Pd2TaIn (P4/mmm) | DFT (r2SCAN) | bulk elastic modulus: 167 GPa
CaIn2P2 (R-3m) | r2SCAN+rVV10 | bulk elastic modulus: 62 GPa
ZnPdCa (Pnma) | DFT (r2SCAN) | bulk elastic modulus: 72 GPa
SnIn2Ba2 (C2/m) | DFT (r2SCAN) | bulk elastic modulus: 29 GPa
Al3Pt2PdZr3 (P-62m) | DFT (r2SCAN) | bulk elastic modulus: 160 GPa
alpha-europium(II) metaborate | DFT (r2SCAN) | bulk elastic modulus: 77 GPa
BaMgCu2 (P63/mmc) | DFT (r2SCAN) | bulk elastic modulus: 39 GPa
Ru6Ti5Sc (Immm) | DFT (r2SCAN) | bulk elastic modulus: 215 GPa
t-zirconium oxide | DFT (r2SCAN) | bulk elastic modulus: 188 GPa; vs experiment: ZrO2 (P21/c): bulk modulus = 159 GPa (powder, 298 K, synchrotron X-ray diffraction under hydrostatic pressure)
AgSrAs (P6_3/mmc) | DFT (r2SCAN) | bulk elastic modulus: 55 GPa
BaTi(PO4)2 (P-3m1) | DFT (r2SCAN) | bulk elastic modulus: 80 GPa
AuRb3H4 (Pmmn) | DFT (r2SCAN) | bulk elastic modulus: 18 GPa